First-principles data

crystal	symmetry	method	V/N [Å3/atom]	measured
RbGeCl3	R3c	r²SCAN+rVV10	29.6	RbGeCl3 (P21/m): volume = 30.86 Å³/atom (diffraction)
Eu2SnF6	P-3m1	r²SCAN+rVV10	16.1	-
Yb2Tl	Pnma, orthorhombic	r²SCAN	29.4	volume = 31.13 Å³/atom (diffraction)
Rb2CaSiO4	Pmn21, orthorhombic	GGA-PBEsol	17.2	-
HfH	P-3m1	GGA-PBEsol	12.0	-
ZrBe2H2	P6/mmm, hexagonal	r²SCAN	8.3	-
Hf2IrCuSn2	I-42d, tetragonal	r²SCAN	20.3	-
Li2Ca2(CO3)3	R3	GGA-PBEsol	11.2	-
ThC2	C2/c, monoclinic	r²SCAN+rVV10	15.5	-
KCuZnHfSe4	Ama2, orthorhombic	r²SCAN+rVV10	27.0	-
Ru2Ir7C	R3m, rhombohedral	r²SCAN	13.2	-
MoMnGaC	P63mc	r²SCAN	12.3	-
SrS3O10	P1	r²SCAN+rVV10	14.7	-
Pb2BrCl3	P21/m	r²SCAN+rVV10	26.5	-
TlAuTe2	P4/mbm	r²SCAN+rVV10	31.5	-
InF3	R-3c, rhombohedral	r²SCAN	14.8	volume = 15.19 Å³/atom (diffraction)
Ca3Pt	Cmcm, orthorhombic	LDA	28.0	-
Li4Ba3Sb4	Immm, orthorhombic	r²SCAN+rVV10	28.6	-
spinel CdIn2Se4	Fd-3m	r²SCAN+rVV10	26.4	-
L21 Co2MnSn	-	GGA-PBE	13.4	volume = 13.57 Å³/atom (diffraction)
Cs2SeF6	P-3m1, trigonal	r²SCAN+rVV10	18.3	-
CdZn(SeCN)4	I-4	r²SCAN	22.1	volume = 21.24 Å³/atom (291 K, diffraction)
NbO	Pm-3m, cubic	r²SCAN	12.5	volume = 12.44 Å³/atom (diffraction)
Sb2AsF9	Ama2, orthorhombic	r²SCAN	16.6	-